DFT results

compound  space group  case  functional  remark  result  experiment
Be2BaN2  I4/mcm  neutral interstitial nitrogen (N_i), 30-atom supercell  MN15-L  -  net spin magnetization integrated over the cell 1 μB; max. atomic spin moment ms 0.321 μB  -
ordered In0.5Al0.5P  P-4m2  neutral argon interstitial (Ar_i), 32-atom supercell  HSE06@PBE  -  calculated widest band gap in the vicinity of the Fermi level 2.254 eV; calculated highest occupied to lowest unoccupied eigenvalue gap 2.254 eV  In0.5Al0.5P (zincblende random alloy, F-43m): smallest direct gap 2.6 eV (film, low-temperature optical absorption)
Zn2AgSr3Ba3  P31m  neutral antisite strontium on the barium sublattice (SrBa), 27-atom supercell, referenced to the pure elements  DFT-r2SCAN  -  ΔEf -0.08 eV  -
CrCs4Se2S2  C2  -  vdW-DF2  -  net spin moment 0.22 μ_B/atom  -
Au3Cu  Pm-3m  Sb substituting for Au, 1 in 24  r2SCAN+D3(BJ)-ATM  -  substitution energy 0.65 eV  -
Nb3TaC2N2(11-20) slab  P-6m2  4.5 Å thin film  DFT-PBEsol  -  WF 4.08 eV  -
Pd7Ti(100) slab  I4/mmm  5.8 Å thin film  DFT-HSE06  doubtful: it includes the strain energy of another functional's geometry  surface formation energy 1.72 J/m^2  -
Y4RuIr  C2/c  neutral Y vacancy (4-fold site), 24-atom cell, from the pure elements  DFT-r2SCAN  -  ΔEf 2.22 eV  -
CuRuSrO5  C2/c  -  optB88-vdW  -  electronic density of states near the Fermi level (within about 0.4 eV) 0.676 states/eV per atom  -
Al4InAs4Sb  R3m  neutral antisite arsenic on the antimony sublattice (AsSb), 40-atom supercell  DFT-HSE06  -  calculated widest band gap in the vicinity of the Fermi level 1.477 eV; calculated highest occupied to lowest unoccupied eigenvalue gap 1.477 eV  -
V6Mo2Mn  C2/m  -  DFT-PBEsol  -  Debye temperature ΘD from the average sound velocity 405.1 K  -
AlPd6Ta  P4/mmm  -  DFT-r2SCAN  -  cell volume per atom 14.9 Å³ per atom  -